Calculations on HgMg2SeTe2 in I-4m2, No. 119 (+2.4% biaxial strain in the (001) plane) with GGA-PBEsol yield a (001) out-of-plane strain of -4.033 %. Calculations on Sn3S2Se4 in C2/m, No. 12 with PBE+D3(BJ) yield a formation enthalpy of -0.42 eV atom⁻¹. With MACE-MPA-0 (machine-learned potential), we obtain for Ni7Co2Fe3 in Pmmm, No. 47 (-2% biaxial strain in the (001) plane) an energy relative to the unstrained structure of 8.125 meV/atom and an avg. in-plane stress (+ = tension) of -6.125 GPa. With r²SCAN, we obtain for Rb2Ca2Cl5Br in Cmmm an electron band mass of 0.42 m₀. With PBE+D3, we obtain for PbZnPAs in P3m1, No. 156 a volume of 25.4 Å^3/atom. Calculations on SrNb2C2 in P2/m (-3% biaxial strain in the (001) plane, other dimensions held) with r²SCAN yield a density of states within about 0.2 eV of the Fermi energy of 0.507 states/eV per atom, an energy relative to the unstrained structure of 27.07 meV/atom and an avg. in-plane stress (+ = tension) of -8.482 GPa. Calculations on FeAs2F12 in I-42d, No. 122 with PBE+U yield a length of lattice vector a of 7.595 Å and a lattice parameter c of 15.45 Å. Calculations on Zr2MoN3 in P-3m1 with PET-MAD-S 1.6 (machine-learned potential) yield a lowest zone-centre optic mode frequency (negative when imaginary) of 126.1 cm⁻¹. With DFT-LDA, we obtain for BiGa in F-43m, No. 216 (on the lattice of GaSb) (remark: without LO-TO splitting) an ω_max(Γ) of 213 cm⁻¹. Calculations on cubic BAs in F-43m, No. 216 with HSE06@PBE yield a theoretical energy gap of 1.82 eV. Experiment gives BAs (F-43m) a band gap of 1.82 eV (cubic (zinc blende), single crystal, 300 K, UV-visible absorption). With r²SCAN, we obtain for GeC3O8 in C2 (+3% uniaxial strain along [100]) a volume of 9.0 Å^3/atom. Calculations on GaIn2As3 in Imm2, No. 44 with r²SCAN yield a volume of 26.5 Å^3/atom. Calculations on Cd3SSe2 in P-3m1, No. 164 with DFT-LDA yield a formation enthalpy of -0.49 eV atom⁻¹. Calculations on ordered SnS0.5Se1.5 in P2/m, No. 10 (+2.4% biaxial strain in the (001) plane) with PBE+D3(BJ) yield a longest Se bond length in the first coordination shell of 2.747 Å and a (001) out-of-plane strain of -2.932 %. Calculations on BiNa2SbO6 in R3, No. 146 (-1% biaxial strain in the (0001) plane) with PBE+D3 yield a theoretical energy gap of 1.91 eV. With MEAM (force field), we obtain for PdCo in P-3m1 (-1% biaxial strain in the (0001) plane) (remark: not the ground state) a volume of 12.9 Å^3/atom. Calculations on Sc6GaN7 in C2/m with SevenNet-0 (machine-learned potential) yield a lowest zone-centre optic mode frequency (negative when imaginary) of 110.5 cm⁻¹. Calculations on ordered Zr0.5Ti0.5VO4 in C222, No. 21 (-0.5% uniaxial strain along [100]) with PET-OMat-S (machine-learned potential) yield an energy relative to the unstrained structure of 0.129 meV/atom and a σ_uniaxial (tensile > 0) of -0.673 GPa. With GGA-PBE, we obtain for ordered Mg0.75Zn0.25O in I4/mmm, No. 139 a density of 4.309 g/cc, a mean NN distance of 2.126 Å, a length of lattice vector a of 4.271 Å and a lattice parameter c of 17.10 Å. Calculations on β-Si3N4 (-1% biaxial strain in the (10-10) plane) with GGA-PBE yield a volume of 10.6 Å^3/atom. Measurements on unstrained Si3N4 (P63/m) find a volume of 10.39 Å³/atom (200 K, diffraction). Calculations on CuLi2TeS3I in Cm, No. 8 with WC yield a harmonic average of the effective mass of holes over crystal directions of 0.746 m₀. Calculations on ordered Hg0.5Zn0.5S0.75Se0.25 in P3m1, No. 156 with PET-OMat-S (machine-learned potential) yield a single-crystal elastic constant C44 of 19.70 GPa, a Poisson's ratio from the Hill-averaged bulk and shear moduli of 0.323, a longitudinal sound speed in the polycrystalline material of 3.696 km s⁻¹, a shear sound speed (polycrystalline) of 1.889 km s⁻¹ and a θ_D^el of 217.4 K. Calculations on AlIn2Sb3 in I-4m2, No. 119 with GGA-PBE yield a volume of 34.6 Å^3/atom. With rigid-ion Morse (force field), we obtain for ordered Ba0.5Ca0.5TiO3 in Imm2, No. 44 (remark: doubtful) a lowest zone-centre optic mode frequency (negative when imaginary) of 45.25 cm⁻¹. With revPBE, we obtain for ZnGeN2 in P3m1, No. 156 (remark: doubtful: it includes the strain energy of another functional's geometry) a relative energy E_rel (reference: P21/c structure) of 129.1 meV/atom. With r²SCAN, we obtain for TiLa2O5 in Pnma, No. 62 (+2% biaxial strain in the (010) plane) a length of lattice vector a of 11.25 Å, a lattice parameter b of 3.861 Å, a lattice parameter c of 11.66 Å, a density of 5.319 g/cc, a mean NN distance of 2.086 Å and a shortest center-to-vertex distance in the Ti coordination polyhedron of 1.792 Å. When TiLa2O5 (Pnma) is measured, a = 11.009, b = 3.943, c = 11.406 Å (diffraction, on the paper's own axes). When unstrained TiLa2O5 (Pnma) is measured, the density is 5500 kg/m³, or 5.5 g/cm³. With GGA-PBEsol, we obtain for Ba2ScTaO6 in Pmm2 (-3% biaxial strain in the (010) plane) (remark: doubtful) a static dielectric constant of 74.6. With GGA-PBEsol, we obtain for Ni6PtFe in Pmm2, No. 25 (-1% biaxial strain in the (010) plane) a magnetization M of 0.86 Bohr magnetons per atom. With HSE, we obtain for TiHfLaLiO6 in F-43m, No. 216 (at 10 GPa) a theoretical lowest direct bandgap of 4.003 eV. With GGA-PBE, we obtain for W5ZrN6 in P-31m, No. 162 (-1% uniaxial strain along [1-100]) a volume of 10.5 Å^3/atom. With r²SCAN, we obtain for H4NF Ih (+1% biaxial strain in the (0001) plane, other dimensions held) an electron band mass of 0.64 m₀. Calculations on HfTi2Sr3O9 in P4/mmm, No. 123 (+2.25% biaxial strain in the (001) plane, other dimensions held) with GGA-PBE yield a theoretical energy gap of 1.68 eV.